Simulation summary

1. beta-MoSi2 (space group P6_222), +3.6% shear strain between [1-100] and [0001]: DFT-PBEsol theoretical band gap 0.00 eV
2. monoclinic In1 N6 Sc1 Zr4 (space group C2/m): hybrid DFT (HSE06) theoretical band gap 0.00 eV
3. rhombohedral Ge1 In1 Sb2 (space group R-3m), on the lattice of InSnSb2: hybrid DFT (HSE06) theoretical band gap 0.00 eV
4. SrSbBiO6 (space group P312): LDA (VWN) theoretical band gap 1.72 eV
5. trigonal Hf1 N6 Ru4 V1 (space group P3m1): hybrid DFT (HSE06) theoretical band gap 0.00 eV
6. tetragonal C4 Mo1 V4 (space group I4/m): revTPSS theoretical band gap 0.00 eV
7. tetragonal Li1 N2 Ta1 (space group I-42d): revTPSS theoretical band gap 2.00 eV
8. tetragonal Co4 Ni1 Sc5 (space group P4/mmm), +2.4% uniaxial strain along [100]: vdW-DF-cx theoretical band gap 0.00 eV
9. ScCuSn (space group P63mc), on the lattice of ScPtSn: LAK theoretical band gap 0.00 eV
10. NiIn2 (space group I4/mcm): hybrid DFT (HSE06) theoretical band gap 0.00 eV
11. trigonal Ga2 Pd2 Sc1 Y1 (space group P-3m1): HSE03 theoretical band gap 0.00 eV
12. monoclinic Cd1 Se4 Zn3 (space group Pm), on the lattice of MgZn3Se4: hybrid DFT (HSE06) theoretical band gap 2.17 eV; vs experiment: Cd1 Se4 Zn3 (alloy, F-43m): band gap 2.46 eV (film, 15 K, photoluminescence)
13. orthorhombic Ag1 Ba1 S2 Te1 Y1 (space group Cmcm): optB86b-vdW theoretical band gap 0.88 eV
14. orthorhombic Al2 O4 Sr1 (space group Pnma): hybrid DFT (HSE06) theoretical band gap 6.27 eV; vs experiment: Al2 O4 Sr1 (P21): optical gap 6.5 eV (onset of fundamental absorption in VUV spectra)
15. rhombohedral S1 Se1 Zn2 (space group R3m), +2% biaxial strain in the (0001) plane: DD-RSH-CAM theoretical band gap 3.02 eV
16. cubic Mg1 O1 (space group Pm-3n): evGW0@r2SCAN theoretical band gap 5.62 eV; vs experiment: Mg1 O1 (rock-salt, Fm-3m): band gap 7.8 eV (approximate)
17. MgBeGe2P4 (space group I-4): r2SCANh theoretical band gap 2.00 eV
18. orthorhombic Ba1 I1 Se1 (space group Immm): hybrid DFT (HSE06) theoretical band gap 3.15 eV
19. tetragonal Al3 Mo1 Y4 (space group I4/mmm): DFT-PBEsol theoretical band gap 0.00 eV
20. orthorhombic In4 Rh3 (space group Cmmm): hybrid DFT (HSE06) theoretical band gap 0.00 eV
21. rhombohedral Cu1 Ga1 O6 W2 (space group R3), +0.8% biaxial strain in the (0001) plane: hybrid DFT (HSE06) theoretical band gap 0.00 eV
22. orthorhombic Al3 Ga1 In1 N5 (space group Imm2): HSEsol+SOC theoretical band gap 3.39 eV
23. Ca3LaFe4C4 (space group I4mm), -1% biaxial strain in the (100) plane: MS-B86bl theoretical band gap 0.00 eV
24. Hg2CdSTe2 (space group Cm): HISS+SOC theoretical band gap 0.50 eV